Computed values

crystal, symmetry, method, V/N [Å³/atom], expt.
RbSiF5, P-3m1, r2SCAN+rVV10, 15.8, -
SnGe₃Se₈O₂₄, P2₁/c, r2SCAN+rVV10, 13.4, -
β-Mo₃Gd₂O₁₂, P4̄2₁m, r²SCAN, 17.4, "Mo3Gd2O12 (C2/c): volume 13.74 Å³/atom (300 K, diffraction)"
SrSmInSeS3, Pnma, r2SCAN+rVV10, 23.9, -
Nb₉C₆Sb₂, Cm, r²SCAN, 14.6, -
Ti₄Hf₂InBiO₁₆, P2/c, r2SCAN+rVV10, 11.1, -
Be₂CdS₃, Cmc2₁, r2SCAN+rVV10, 17.2, -
ThSrO₃, R3c, r²SCAN, 17.4, -
Al₄PtBaSi₂, P4/mmm, r²SCAN, 19.3, -
Ca₂N, Fd3̄m, r2SCAN+rVV10, 22.8, "Ca2N (R-3m): volume 24.02 Å³/atom (298 K, diffraction)"
Ca4Fe14O25, P321, r2SCAN+U, 11.5, -
PdMg₂O₄, Cm, r²SCAN, 10.9, -